Computed values

We ran DFT-PBEsol on a (001) slab of rock-salt tin antimonide in Fm-3m (film thickness 6.1 Å) and found that its WF is 4.50 eV.
We ran DFT-PBEsol on P incorporated on the Se sublattice (4-fold site) in Ti3Se4 in P63/m (substitution level 1/16) and found that its lattice parameter a is 9.771 Å, its c-axis lattice parameter is 3.492 Å, its avg. dopant–NN distance (4 neighbors) is 2.448 Å and its volume change per atom is -0.355 %.
When CoNiAg2Cu4 in P4/nmm is calculated with DFT-PBEsol, the mean atomic volume is 12.5 A^3/atom.
We ran MACE-MPA-0 (machine-learned potential) on LaLuTaNbO8 in P2 and found that its ΔE_f is -3.34 eV atom⁻¹.
We ran PBE+D2 on the (10-10) surface of LiI in P63mc (11.9 Å film) and found that its calculated smallest direct gap is 4.386 eV. When LiI (P63mc) is measured, the optical gap is 6.12 eV (film, exciton spectrum).
When a sheet of Hf4PtS8Se2 in Cm (1 layer) is calculated with HSE06@PBE, the calculated smallest direct gap is 1.780 eV.
We ran DFT-PBE on Sb incorporated on the P sublattice (4-fold site) in a sheet of PTaC2 (substitution level 1/8) and found that its lattice parameter a is 3.223 Å, its thickness t measured between outermost atomic centres is 9.331 Å, its avg. dopant–NN distance (4 neighbors) is 2.179 Å and its change in the in-plane area per atom is 3.790 %.
When tin(IV) sulfide in Fd-3m is calculated with PET-OMat-S+D3(BJ) (machine-learned potential), the ΔE_f is -0.55 eV atom⁻¹. In experiments on SnS2 (berndtite, P-3m1), the formation enthalpy is -149.8 kJ/mol (298 K).
We ran DFT (LDA) on Cr substituting for W (site 3 of 4) in W4SeTe7 in Pm (12.5% Cr) (remark: doubtful) and found that its calculated maximum bandgap in the neighbourhood of the Fermi energy is 0.469 eV and its calculated E_LUMO − E_HOMO is 0.469 eV.
When a (110) slab of cadmium(II) telluride (film thickness 9.2 Å) is calculated with HSE06@PBE, the calculated smallest direct gap is 2.144 eV. Experimentally, bulk CdTe (F-43m) has a band gap of 1.44 eV.
We ran DFT-PBEsol on TaNbW2Mo2 in Amm2 and found that its mean atomic volume is 16.1 A^3/atom.
When the (110) surface of rock-salt SrO in Fm-3m (5.4 Å film) is calculated with DFT (LDA), the calculated band gap is 1.00 eV. As measured, bulk SrO (Fm-3m) has a band gap of 5.8 eV.
When GeBiSbTe4 in R3m is calculated with r²SCAN+rVV10, the calculated band gap is 0.27 eV. In experiments on GeBiSbTe4 (trigonal, R-3m), the band gap is 0.2 eV.
We ran MACE-MPA-0 (machine-learned potential) on Cd4S3O in Pm-3m and found that its compression modulus is 83 GPa.
When a (110) slab of Ru2PtNi2Al5 in P4/mmm (film thickness 6.4 Å) is calculated with r²SCAN+rVV10, the WF is 4.83 eV.
We ran DFT-PBE on a neutral Ta vacancy in TaWS4 in P-6m2 (24-site supercell) and found that its average DOS within approximately ±0.4 eV of the Fermi level is 0.275 states/eV per atom.
We ran DFT (LDA) on Pb2Ge2TeSe3 in Cm and found that its Debye temperature derived from elastic moduli is 187.3 K.
We ran DFT (LDA) on Ag7In3 in P3m1 and found that its average DOS within approximately ±0.4 eV of the Fermi level is 0.312 states/eV per atom.
We ran DFT-PBEsol on the (100) surface of TaNbN2 in Imm2 (8.7 Å film) and found that its WF is 4.85 eV.
We ran DFT (r2SCAN) on Ni2TlS2 in I4/mmm and found that its average DOS within approximately ±0.4 eV of the Fermi level is 0.904 states/eV per atom.
We ran DFT-PBEsol on the (0001) surface of hcp Sc in P63/mmc (5.1 Å film) and found that its WF is 3.42 eV. Experiment gives Sc (P63/mmc) a work function of 3.5 eV.
We ran DFT-PBE on a (11-20) slab of CuInSSe in P3m1 (film thickness 8.0 Å) and found that its ionization energy is 5.07 eV.
We ran DFT-PBEsol on a neutral Ta-on-Ag antisite in LiAgTa2O6 in R3 (40-site supercell) (remark: doubtful: the moment doesn't fit the electron count, so bands are partly filled on this k-mesh) and found that its total magnetization of the cell is 0.717 μB and its largest local spin magnetic moment μ_spin is 0.115 μB.
When FeNiB2 in P21/m is calculated with DFT (LDA), the average DOS within approximately ±0.2 eV of the Fermi level is 0.386 states/eV per atom.